Calculated properties

- ordered MnSi₀.₅Ge₀.₅ (space group P2₁), (100)-oriented surface, 13.9 Å thick: GGA-PBE calculated E_gap 0.00 eV
- α-MgCl2 (space group R-3m), sheet, 2 layers: HSE electron affinity (EA) 1.77 eV
- sulvanite-type Cu3TaS4 (space group P-43m): PET-OMat-S (machine-learned potential) volume per atom 21.1 Å3/atom
- orthorhombic platinum silicide (space group Pnma), (001)-oriented surface, 11.8 Å thick: GGA-PBEsol work function 4.78 eV [experimental value: PtSi (Pnma): work function = 5.4 eV (approximate mid-value of reported values)]
- PtCu5 (space group C2/m), (100) surface, 5.2 Å film: r²SCAN electronic density of states near the Fermi level (within about 0.2 eV) 0.399 states/eV per atom
- AsOYZn (space group P4/nmm), (100)-oriented surface, 5.9 Å thick: HSE06@PBE calculated E_gap 0.98 eV [experimental value: bulk AsOYZn (P4/nmm): band gap = 1.9 eV (optical)]
- In2Al2AsPSb2 (space group Pmm2): GGA-PBE lattice parameter a 4.301 angstrom, length of lattice vector b 4.362 angstrom, lattice parameter c 12.28 angstrom
- ordered GeAs₀.₅P₀.₅ (space group Cm), 2D sheet, number of layers: 1: PBE0@PBE calculated E_gap 2.79 eV
- CuO₄Sn₃ (space group P4mm), substitutional antimony on the tin site (SbSn) (site 3 of 3), 1/12 substitution: SevenNet-0 (machine-learned potential) (remark: doubtful: it includes the strain energy of another functional's geometry) substitutional energy 0.41 eV
- Mg₃SSe₂ (space group I-4m2): r²SCAN calculated smallest direct gap 3.472 eV
- half-Heusler niobium iron antimonide, (110)-oriented surface, 12.6 Å thick: r²SCAN (remark: doubtful) surface energy γ 2.12 J/m2
- Ge2Sb2Te5 (space group Cm), neutral Sb vacancy (site 1 of 2), 36-atom cell, from the pure elements: GGA-PBE (remark: doubtful) formation enthalpy 1.12 eV
- 1T-hafnium disulfide: SevenNet-l3i5+D3(BJ) (machine-learned potential) volume per atom 21.6 Å3/atom
- C₃GeSi₄ (space group P-43m): AM05 (remark: doubtful: it includes the strain energy of another functional's geometry) ΔH_mix relative to SiC (F-43m) and SiGe (F-43m) 394.9 meV atom⁻¹
- rutile germania, (001)-oriented surface, 5.8 Å thick: MS2 (remark: doubtful: it includes the strain energy of another functional's geometry) surface energy γ 1.52 J/m2
- C15 MgZn2 (space group Fd-3m): GGA-PBE electronic density of states near the Fermi level (within about 0.4 eV) 0.295 states/eV per atom